Calculated properties

| formula | symmetry | system | method | result | experiment |
|---|---|---|---|---|---|
| AgNi | P4/mmm | uniaxial strain ∥ [001]: +1.2% | LDA (VWN) | density of states within about 0.2 eV of the Fermi level 1.488 states/eV per atom; mean Fermi velocity 2.514 10⁵ m/s; spin polarisation near the Fermi level -47.68 %; largest spin moment on one atom 0.249 μB | - |
| CaPd2As2 | I4/mmm | +3% biaxial strain in the (001) plane | GGA-PBEsol | volume 19 Å³ per atom | - |
| B2 RuAl | Pm-3m | at a pressure of 6 GPa | LAK | volume 13 Å³ per atom | RuAl (Pm-3m) at ambient pressure: volume 13.39 Å³/atom (diffraction) |
| ordered W0.5Mo0.5Se3 | P4/mmm | - | r²SCAN | volume 30 Å³ per atom | - |
| ordered MoS1.5Se0.5 | - | two-dimensional (2D) nanosheet, in-plane εxx = εyy = +0.5% | GLLB-SC | hole mass (harmonic mean over directions) 0.571 m_e | - |
| ordered Sr0.5Ca0.5RuO3 | I-42m | - | GGA-PBEsol | calculated band gap 0.0 eV | - |
| Al7P6As | Cm | - | PET-MAD-S 1.6 (machine-learned potential) | volume 21 Å³ per atom | - |
| Ag5In | Pmm2 | - | MS2 | calculated band gap 0.0 eV | - |